| compound | space group | system | theory | result | measured |
|---|---|---|---|---|---|
| NiPdSi | F-43m, no. 216 | fixed PtPdSi cell | PET-OMat-S (machine-learned potential) | G_VRH 23.30 GPa; E_Hill 64.44 GPa; elastic constant C11 110.8 GPa; elastic constant C12 82.33 GPa; elastic constant C44 32.43 GPa; Poisson's ratio from the Hill-averaged bulk and shear moduli 0.383 | - |
| CuMgO4Zn2 | P-42m, no. 111 | - | SevenNet-0 (machine-learned potential) | G_VRH 27.47 GPa; E_Hill 76.89 GPa; elastic constant C11 138.6 GPa; elastic constant C12 118.9 GPa; elastic constant C13 120.7 GPa; elastic constant C33 150.9 GPa | - |
| NbSi6Ti2 | C222, no. 21 | - | MACE-MPA-0 (machine-learned potential) | G_VRH 128.0 GPa; E_Hill 313.9 GPa | - |
| AsILaNa | P4/mmm, no. 123 | - | PET-OMat-S (machine-learned potential) | G_VRH 21.23 GPa; E_Hill 53.76 GPa; elastic constant C11 80.50 GPa; elastic constant C12 42.33 GPa; elastic constant C13 11.51 GPa; elastic constant C33 64.03 GPa | - |
| Mg7Ta | Fm-3m, no. 225 | - | GGA-PBE | G_VRH 29.67 GPa; E_Hill 74.91 GPa; elastic constant C11 71.62 GPa; elastic constant C12 43.05 GPa; elastic constant C44 48.17 GPa; Poisson's ratio from the Hill-averaged bulk and shear moduli 0.263 | - |
| L12 Au3Li | - | fixed NiAu3 cell | RPBE | G_VRH 26.98 GPa; E_Hill 74.79 GPa; elastic constant C11 127.1 GPa; elastic constant C12 100.2 GPa; elastic constant C44 42.85 GPa; Poisson's ratio from the Hill-averaged bulk and shear moduli 0.386 | - |
| Bi4AsO4I | C2/m | - | SevenNet-0 (machine-learned potential) | G_VRH 25.35 GPa; E_Hill 63.01 GPa; Poisson's ratio from the Hill-averaged bulk and shear moduli 0.243; polycrystalline longitudinal elastic wave velocity v_l 2.896 km/s; polycrystalline transverse sound velocity 1.688 km/s; Debye temperature Θ_D from the average sound velocity 203.5 K | - |
| CN2NbTi2 | P-3m1, no. 164 | - | MACE-MPA-0 (machine-learned potential) | G_VRH 172.7 GPa; E_Hill 433.0 GPa; elastic constant C11 517.8 GPa; elastic constant C12 170.4 GPa; elastic constant C13 199.9 GPa; elastic constant C33 465.4 GPa | - |
| O3PbTi | Pm-3m, no. 221 | fixed PbZrO3 cell | GGA-PBE | G_VRH 51.25 GPa; E_Hill 126.7 GPa; elastic constant C11 119.2 GPa; elastic constant C12 60.53 GPa; elastic constant C44 74.40 GPa | unstrained O3PbTi (P4mm): Young's modulus 81 GPa (298 K); unstrained O3PbTi (cubic paraelectric, Pm-3m): C11 234 GPa (783 K), C44 62 GPa (783 K) |
| hawleyite (CdS) | - | - | MACE-MPA-0 (machine-learned potential) | G_VRH 14.19 GPa; E_Hill 38.98 GPa; energy difference ΔE with respect to the wurtzite phase 3.93 meV/atom; Poisson's ratio from the Hill-averaged bulk and shear moduli 0.374; polycrystalline longitudinal elastic wave velocity v_l 3.926 km/s; polycrystalline transverse sound velocity 1.764 km/s | CdS (P63mc): shear modulus 15 GPa, Poisson's ratio 0.38, longitudinal speed of sound 4.5 km/s (300 K); CdS (hexagonal, P63mc): Young's modulus 42 GPa (polycrystal, 293 K); CdS (wurtzite, P63mc): transverse speed of sound 1.84 km/s |
| Al2Sb3Sc | P-6m2, no. 187 | - | PET-OMAD-S (machine-learned potential) | G_VRH 23.13 GPa; E_Hill 62.12 GPa; elastic constant C11 92.65 GPa; elastic constant C12 51.02 GPa; elastic constant C13 51.83 GPa; elastic constant C33 96.98 GPa | - |
| L12 Al3Sc | Pm-3m, no. 221 | - | PET-OMat-S (machine-learned potential) | G_VRH 60.44 GPa; E_Hill 146.1 GPa; elastic constant C11 167.6 GPa; elastic constant C12 41.36 GPa; elastic constant C44 58.72 GPa; Poisson's ratio from the Hill-averaged bulk and shear moduli 0.208 | shear modulus 68 GPa (L1_2, 298 K), Young's modulus 166 GPa (295 K), Poisson's ratio 0.22 (L1_2, 298 K) |